First-principles data

## ordered GaAs0.25Sb0.75 (Amm2, orthorhombic), uniaxial strain ε = +1% along [010]
DFT (PBE) results
calculated band-gap energy: 0.00 eV
measured: unstrained GaAs0.25Sb0.75 (alloy, F-43m): band gap = 0.68 eV (polycrystal, 300 K, optical)

## MoSeTe (P-3m1, trigonal)
GW (G0W0@LDA) results
remark: doubtful
calculated band-gap energy: 0.60 eV

## GaAlAsP (Pm)
GW (G0W0@PBE) results
calculated band-gap energy: 1.77 eV

## ordered Sn0.25Si0.25Ge0.5 (Pmm2, orthorhombic), (010) biaxial strain, ε∥ = -3%, ε⊥ = 0
r²SCAN0 results
remark: doubtful: the step to a band edge, which was taken from another method's bands, may not hold here
calculated band-gap energy: 1.09 eV

## NaLiO (sodium lithium oxide) (F-43m, cubic)
GW (G0W0@LDA) results
calculated band-gap energy: 5.22 eV

## γ-Li3AsO4
PBE0@PBE results
calculated band-gap energy: 6.83 eV

## GaSe (gallium selenide), nanosheet, at the lattice parameters of GaTe
DFT (PBE) results
calculated band-gap energy: 0.41 eV

## Zn2GeO3 (P3m1, trigonal)
DFT-LDA results
calculated band-gap energy: 0.61 eV

## ordered Hf0.75Zr0.25O2 (Amm2, orthorhombic), +3% strain along [001], no Poisson relaxation
HSE06@PBE results
calculated band-gap energy: 6.45 eV

## cubic ReO3 (Pm-3m), started as R-3c
DFT-LDA results
calculated band-gap energy: 0.00 eV
measured: band gap = 0 eV (metallic, no gap)

## Janus SnSSe, (0001) plane strained biaxially by +0.5%
GW (G0W0@PBE) results
calculated band-gap energy: 1.23 eV
measured: SnSSe (alloy, P-3m1): band gap = 1.59 eV (nanostructure, diffuse reflectance)

## nickeline (NiAs), at the lattice parameters of MnAs
WC results
calculated band-gap energy: 0.00 eV
measured: unstrained NiAs (niccolite, P63/mmc): band gap = 0 eV (metallic, no gap)

## MgBi2TiO6 (R-3)
HSEsol results
calculated band-gap energy: 3.74 eV

## ZnMgNBr (R3m, rhombohedral)
GW (G0W0@PBE) results
calculated band-gap energy: 2.24 eV

## Li3Bi intermetallic (P63/mmc, hexagonal), uniaxial strain ε = -0.8% along [0001]
PBE0 results
calculated band-gap energy: 1.54 eV
measured: unstrained Li3Bi (Fm-3m): band gap = 0.7 eV (thermal gap)

## ordered NiGe0.25Si0.75 (R3, rhombohedral), (0001) biaxial strain, ε∥ = -3%, ε⊥ = 0
AM05 results
calculated band-gap energy: 0.00 eV